Computed values

With DFT (PBEsol), we obtain for SnSi7 (Cm) a lattice constant a of 13.06 Å, a b lattice parameter of 3.933 Å, a unit-cell edge length c of 6.828 Å, a mass density of 3.032 g/cm3, an average nearest-neighbour interatomic distance of 2.371 Å and a lattice angle β of the conventional cell of 99.91 °. Calculations on a sheet of NaInI4 with RPBE yield an EA of 4.85 eV. Calculations on orthorhombic TiHf2NbO8 (Pmmm) (+2.4% equibiaxial strain in (100)) with DFT-LDA (remark: doubtful: the smearing may have much effect on the result) yield a highest spin moment of any atom of 0.000 Bohr magnetons. Calculations on rock-salt indium nitride (+1.6% axial strain along [001] at fixed cross-section) with DFT (PBEsol) (remark: without LO-TO splitting) yield a highest Γ-point phonon frequency of 274 cm^-1. As measured, InN (F-43m) has a highest zone-centre phonon of 457 cm⁻¹ (film, Raman scattering). Calculations on tetragonal Ge5SiN8 (I-4) (under +4.5% shear between [100] and [001]) with r2SCAN meta-GGA yield a calculated band gap of 2.58 eV. With PET-OMat-S (machine-learned potential), we obtain for tetragonal LaInN2 (P4/mmm) (under 12 GPa pressure) a volume per atom of 15.0 Å³ per atom. Calculations on B2 RhAl (Pm-3m) with DFT (PBEsol) yield a C44 of 119.2 GPa, a Poisson's ratio (Hill) of 0.297, a longitudinal acoustic velocity (polycrystalline average) of 6.483 km/s, an aggregate shear-wave velocity VS of 3.481 km/s and a Debye temperature ΘD from the average sound velocity of 490.1 K. Calculations on monoclinic Cr3SnO8 (C2/m) (+1.5% equibiaxial strain in (001)) with DFT-LDA yield a mean density of states in a window of roughly ±0.4 eV centred on EF of 0.341 states/eV per atom, a highest spin moment of any atom of 1.976 Bohr magnetons, an E_strain of 3.751 meV/atom and a ⟨σ∥⟩ (tension positive) of 4.372 GPa. With GFN1-xTB (tight binding), we obtain for copper(I) bromide-V (under 4 GPa pressure) a lowest Γ-point phonon frequency excluding acoustic modes (imaginary reported as negative) of 39.61 cm^-1. Calculations on monoclinic Zn2GeSiN4 (Pc) with DFT (PBEsol) yield a shortest Ge nearest-neighbour distance of 1.843 Å and a d_max from Ge to its first coordination shell of 1.866 Å. With DFT (PBE), we obtain for monoclinic Nb2AsP (Cm) a lattice constant a of 12.07 Å, a b lattice parameter of 3.398 Å, a unit-cell edge length c of 6.841 Å, a mass density of 7.194 g/cm3, an average nearest-neighbour interatomic distance of 2.561 Å and a lattice angle β of the conventional cell of 106.3 °. With DFT-LDA, we obtain for CeRuPO (P4/nmm) (at 15 GPa) a calculated band gap of 0.00 eV. Measurements on CeRuPO (ZrCuSiAs type, P4/nmm) at ambient pressure find a band gap of 0 eV (a metal, no gap).